Calculated properties

With HSE06, we obtain for cubic Co3MnSe4 (P-43m) a net magnetic moment μ of 1.75 μB/atom.

Calculations on RbYTe2 (P-3m1) with r2SCAN yield a formation energy per atom of -1.65 eV atom⁻¹.

As measured, unstrained AgAlO2 (3-layer polytype, R-3m) has a band gap of 3.2 eV (powder, diffuse reflectance). Calculations on delafossite silver aluminate (R-3m) (+1% (0001) biaxial strain, out-of-plane dimension fixed) with vdW-DF yield a theoretical energy band gap of 1.61 eV.

Calculations on tetragonal Cd2Au2La (I4/mmm) with r2SCAN yield a phonon-limited basal-plane resistivity at 300 K of 14.59 μΩ-cm, a ρ_c (phonon-limited, 300 K) of 20.22 μΩ-cm, a dimensionless electron–phonon coupling λ_el-ph of 0.444 and an electronic MFP λ_e (T = 300 K) of 7.865 nm.